First-principles data

Task: estimate the DFT-PBE result for B$_{4}$CaLi$_{8}$O$_{12}$Sr [P2/m].
Answer: m$_{e}$* 0.61 mₑ

Task: estimate the MACE-MPA-0+D3(BJ) (machine-learned potential) result for Hg4MgTe5 [Imm2].
Answer: Voigt–Reuss–Hill shear modulus 12.94 GPa, VRH Young's modulus 34.96 GPa, Poisson's ratio from the Hill-averaged bulk and shear moduli 0.351, polycrystalline longitudinal sound velocity 2.844 km/s, polycrystalline transverse sound velocity 1.363 km/s and θ$_{D}$ from elastic constants 139.6 K

Q: What does rVV10 give for MoSTe$_{3}$W [P3m1] (uniaxial strain ∥ [1$\bar{1}$00]: -2%)?
A: The lattice parameter a is 3.444 angstrom, the c-axis lattice parameter is 13.87 angstrom, the crystal density is 7.997 g/cc, the average nearest-neighbor distance ⟨d$_{NN}$⟩ is 2.649 angstrom, the shortest Mo–neighbor distance in the first coordination shell is 2.731 angstrom and the distance from Mo to its farthest first-shell neighbor is 2.750 angstrom.

Task: estimate the DFT-PBE result for AlO$_{6}$Sc$_{2}$Y [R3] (keeping the Sc$_{2}$InAlO$_{6}$ lattice).
Answer: average nearest-neighbor distance ⟨d$_{NN}$⟩ 1.995 angstrom and mean distance d$_{avg}$ of the 6 nearest atoms from the Y site 2.270 angstrom

Task: estimate the DFT (r2SCAN) result for Al$_{5}$W [P6$_{3}$22].
Answer: compression modulus 140 GPa

Task: estimate the WC result for MoO$_{6}$Re [P4mm].
Answer: electronic density of states near the Fermi level (within about 0.2 eV) 0.158 states/eV per atom

Task: estimate the DFT (r2SCAN) result for As$_{3}$CsHg$_{4}$ [P4/mmm] (remark: doubtful).
Answer: electronic density of states near the Fermi level (within about 0.2 eV) 0.266 states/eV per atom

Q: What does PBE+D3(BJ) give for 2H-S$_{2}$Sn ([11$\bar{2}$0]–[0001] shear strain: +2.25%)?
A: The average nearest-neighbor distance ⟨d$_{NN}$⟩ is 2.579 angstrom, the shortest S–neighbor distance in the first coordination shell is 2.579 angstrom and the distance from S to its farthest first-shell neighbor is 2.588 angstrom.

Task: estimate the DFT-PBE result for Pb3CdSSe3 [R3m].
Answer: compression modulus 52 GPa

Q: What does PBE+D3(BJ) give for Sb4S3Te3 [C2/m] (+2.4% uniaxial strain along [001])?
A: The computed band gap E$_{g}$ is 0.00 eV.

Q: What does DFT-PBE give for C$_{2}$HfZr [R$\bar{3}$m] (uniaxial strain ∥ [1$\bar{1}$00]: -3.6%)?
A: The c-axis lattice parameter is 16.34 angstrom, the crystal density is 9.722 g/cc, the average nearest-neighbor distance ⟨d$_{NN}$⟩ is 2.291 angstrom, the shortest Zr–neighbor distance in the first coordination shell is 2.309 angstrom, the distance from Zr to its farthest first-shell neighbor is 2.349 angstrom and the average strain perpendicular to the loading direction is 0.814 %.

Task: estimate the DFT-PBEsol result for pyrargyrite Ag$_{3}$S$_{3}$Sb (under biaxial strain of -2.4% in the (0001) plane).
Answer: atomic volume 21.1 Å³/atom
When unstrained Ag3S3Sb (R3c) is measured, the volume is 21.94 Å³/atom (diffraction).

Task: estimate the PET-OMAD-S (machine-learned potential) result for Al$_{2}$N$_{4}$ScY [Pmm2] (remark: without LO-TO splitting).
Answer: top zone-centre optical mode 704 cm^-1

Task: estimate the vdW-DF result for Be$_{4}$GaRe [F$\bar{4}$3m].
Answer: electronic density of states near the Fermi level (within about 0.2 eV) 0.544 states/eV per atom

Q: What does DFT-PBEsol give for GaInNSb [R3m] (uniaxial strain ∥ [0001]: -2.4%)?
A: The lattice parameter a is 3.904 angstrom, the c-axis lattice parameter is 19.30 angstrom, the crystal density is 6.266 g/cc, the average nearest-neighbor distance ⟨d$_{NN}$⟩ is 2.175 angstrom, the shortest Sb–neighbor distance in the first coordination shell is 2.552 angstrom and the distance from Sb to its farthest first-shell neighbor is 2.810 angstrom.

Q: What does DFT-PBE give for N$_{4}$Si$_{2}$Zr [Pm] (uniaxial strain ∥ [100]: -2%)?
A: The computed minimum vertical band gap is 2.263 eV.

Q: What does DFT-PBEsol give for Li$_{2}$NbO$_{6}$Ta [R3] (uniaxial strain ∥ [11$\bar{2}$0]: -1.5%)?
A: The strain energy per atom is 1.542 meV/atom and the uniaxial stress (+ tensile, − compressive) is -2.822 GPa.

Task: estimate the DFT (r2SCAN) result for As$_{2}$Cu$_{3}$I$_{2}$Ta [Cmm2] (under biaxial strain of -1.5% in the (010) plane).
Answer: direction-averaged hole mass m$_{h}$ (harmonic mean) 0.433 mₑ

Q: What does hybrid DFT (HSE06) give for PtS$_{4}$V [P2/m] (at 1 GPa)?
A: The computed band gap E$_{g}$ is 0.00 eV.

Task: estimate the DFT-PBE result for stannite-type Cu$_{2}$Se$_{4}$SnZn (under biaxial strain of +1.5% in the (100) plane).
Answer: minimum optical phonon frequency ω$_{min}$ at the Γ point (imaginary modes negative) 58.04 cm^-1

Q: What does DFT-PBEsol give for Ga$_{2}$InLuO$_{6}$ [R3] (under biaxial strain of +0.8% in the (0001) plane)?
A: The lattice parameter a is 5.289 angstrom, the c-axis lattice parameter is 14.11 angstrom, the crystal density is 7.655 g/cc, the average nearest-neighbor distance ⟨d$_{NN}$⟩ is 1.999 angstrom, the shortest Lu–neighbor distance in the first coordination shell is 2.140 angstrom and the distance from Lu to its farthest first-shell neighbor is 2.271 angstrom.

Q: What does LDA (VWN) give for LaH3 [Fm-3m] (+1% uniaxial strain along [110], other dimensions held) (remark: doubtful)?
A: The electronic density of states near the Fermi level (within about 0.2 eV) is 0.036 states/eV per atom.

Q: What does DFT (r2SCAN) give for CrSi [P2$_{1}$3]?
A: The electronic density of states near the Fermi level (within about 0.2 eV) is 0.959 states/eV per atom.

Task: estimate the DFT-PBEsol result for Re$_{2}$TaTi [Pmmm] (+2% biaxial (010) strain at constant perpendicular cell length).
Answer: average nearest-neighbor distance ⟨d$_{NN}$⟩ 2.698 angstrom, shortest Ti–neighbor distance in the first coordination shell 2.698 angstrom and distance from Ti to its farthest first-shell neighbor 2.795 angstrom

Q: What does CHGNet 0.3.0+D3(BJ) (machine-learned potential) give for MgO$_{4}$Zn$_{3}$ [Cm]?
A: The atomic volume is 12.1 Å³/atom.

Task: estimate the revPBE+D3(BJ) result for BiLa$_{2}$MgO$_{6}$ [R$\bar{3}$].
Answer: electronic density of states near the Fermi level (within about 0.2 eV) 0.445 states/eV per atom

Q: What does DFT-PBE give for Al$_{2}$GaNi$_{2}$ [P3m1] ([11$\bar{2}$0]–[0001] shear strain: +3%)?
A: The computed band gap E$_{g}$ is 0.00 eV.

Task: estimate the DFT-PBE result for corundum O$_{3}$V$_{2}$ ([11$\bar{2}$0]–[1$\bar{1}$00] shear strain: +4.5%).
Answer: maximum spin magnetic moment on a single atom 1.051 μ_B
Measurements on unstrained O3V2 (R-3c) find an ordered moment of 1.2 μB (for V).

Task: estimate the PBE0@PBE result for KLaSn2O6 [P4/mmm] (at 7.5 GPa).
Answer: computed band gap E$_{g}$ 4.43 eV

Q: What does PBE+D3(BJ) give for WMoO4 [P-6m2]?
A: The computed minimum vertical band gap is 1.287 eV.

Q: What does revTPSS give for Ru$_{5}$TiW$_{4}$ [P4/mmm]?
A: The atomic volume is 14.4 Å³/atom.

Task: estimate the DFT (r2SCAN) result for L12 Pt$_{3}$Sn [Pm$\bar{3}$m].
Answer: lattice parameter a 4.029 angstrom, crystal density 17.87 g/cc and average nearest-neighbor distance ⟨d$_{NN}$⟩ 2.849 angstrom
As measured, Pt3Sn (Pm-3m) has a = 3.998 Å (Cu3Au type (L1_2), from Sn-rich two-phase alloys, X-ray diffraction).